Calculations on MnNi12Cu3 (P4/mmm) with r²SCAN yield a mean atomic volume of 10.8 Å³/atom.
Calculations on monoclinic Sr2MnO4 (P21/c, No. 14) with r2SCAN+U yield a mean atomic volume of 14.8 Å³/atom. When Sr2MnO4 (I4/mmm) is measured, the volume is 12.80 Å³/atom (diffraction).